Within r²SCAN+rVV10, LiBiSe$_2$ (I4$_1$/amd) is found to have an average volume per atom of 24.1 Å³ per atom.
Within r2SCAN, ordered CdSe$_{0.25}$S$_{0.75}$ (I$\bar{4}$2m) is found to have a calculated density of 4.95 g cm⁻³, a formation energy with respect to competing phases of 5 meV atom⁻¹ and a cohesive energy of 2.75 eV atom⁻¹.
Within r²SCANh, of the electrons alone, at long wavelengths, Zn$_2$AlO$_2$N (Cmc2$_1$) is found to have a birefringence Δn of 0.016 and a refr. index of 1.978.
Y$_2$Cu$_9$Zn$_8$ (R$\bar{3}$m) was studied in phonons alone in r²SCAN, at 300 K, where its r2SCAN electron mean free path at 300 K equals 7.1 nm.
Within r²SCAN+rVV10, MgP4 (C2/c) is found to have a ΔH$_f$ of -0.40 eV atom⁻¹.
Al$_2$S$_3$ (Imm2) (temperature: 300) was studied in Boltzmann equation in PET-MAD, on a structure that the potential relaxed and DFT didn't, where its directionally averaged lattice contribution to the thermal conductivity at 300 K (MLFF + BTE) equals 18.31 W/(m·K), its κ$_{ph}$ at 300 K along the most thermally conductive direction, from the BTE using a machine learning potential (MLP) equals 28.54 W/(m·K), its κ$_L$ along the lowest-κ direction at 300 K (MLIP, BTE) equals 12.19 W/(m·K), its max-to-min anisotropy ratio of the phonon thermal conductivity at 300 K from BTE calculations with a machine-learned force field equals 2.34, its average isotopically pure lattice thermal conductivity at 300 K (BTE, machine-learning potential) equals 18.54 W/(m·K) and its mean ratio of phonon linewidth to phonon frequency at 300 K from the Boltzmann equation with MLIP force constants equals 0.72 %.
Within HSE06, BaMo$_6$O$_{12}$ (R$\bar{3}$) is found to have a computed bandgap of 2.37 eV.
Within r2SCAN, ScTi$_4$Ni$_4$CuGe$_5$ (I$\bar{4}$) (temperature: 300) is found to have a κ$_{ph}$ ∥ c (300 K, BTE, r2SCAN) of 16.44 W/(m·K) and a r2SCAN isotope effect P = (κ$_{pure}$ − κ$_{nat}$)/κ$_{nat}$ on the lattice thermal conductivity at 300 K of 6.5 %.
the (1 2 0) LiAl$_2$NbN$_4$ surface (Pmn2$_1$) was studied in r2SCAN, where its surface energy σ equals 1.88 J/m^2.
Within r2SCAN, the (0001) surface of Cs2WO3S (P-3) is found to have an ionization potential (IP) of 4.08 eV.
CuVF4 (P21/c) was studied in r2SCAN, where its modulus of rigidity equals 24 GPa and its Young's modulus equals 63 GPa.
Within PBEsol, Na$_2$Al$_4$O$_7$ (P$\bar{1}$) is found to have an incompressibility of 124 GPa.
Within r2SCAN, the (11$\bar{2}$4) Mg$_3$As$_2$I$_{12}$ surface (P$\bar{3}$) is found to have a surface energy σ of 0.10 J/m^2.
Within r²SCAN+U, the (1 0 0) NiCr$_2$O$_7$ surface (P2$_1$) is found to have a surface energy σ of 0.37 J/m^2.
the (1 0 1) LaInBiAs surface (P2$_1$/m) was studied in r²SCAN+rVV10, where its surface energy σ equals 0.71 J/m^2.
Within an optimally tuned hybrid (PBE-based), wolframite-type ScTaO4 (P2/c) is found to have a tuned short-range Fock exchange fraction α of 25.3 % and a quadratic spread of the Wannier function used to tune the functional of 1.07 Å².
Within HSE06, Na$_5$VS$_4$ (P2$_1$/m) is found to have an average volume per atom of 22.6 Å³ per atom.
Within r²SCAN+rVV10, AlB2-type BaGa$_2$ is found to have a magnetic moment per atom of 0.00 μB per atom.
Gd2W2MoO12 (P212121) was studied in HSE06, of the electrons alone, at long wavelengths, where its refr. index equals 1.583 and its birefringence Δn equals 0.000.
ordered In$_{0.5}$Ga$_{0.5}$Te (I$\bar{4}$2d) was studied in r²SCAN+rVV10, where its ΔH$_f$ equals -0.26 eV atom⁻¹.
Tl$_6$Ti$_2$O$_6$S (C2/m) was studied in r²SCAN+rVV10, where its incompressibility equals 20 GPa.
Within r²SCAN+D4, ThS$_2$ (P6$_3$/mmc) is found to have an average volume per atom of 28.6 Å³ per atom. As measured, ThS2 (Pnma) has a volume of 22.29 Å³/atom (diffraction).
ScOI (Pmmn) was studied in r²SCAN+rVV10, where its calculated density equals 4.53 g cm⁻³ and its cohesive energy equals 5.65 eV atom⁻¹.
Pb$_3$ZnO$_4$ (P2$_1$3) was studied in HSE06, where its average volume per atom equals 22.1 Å³ per atom.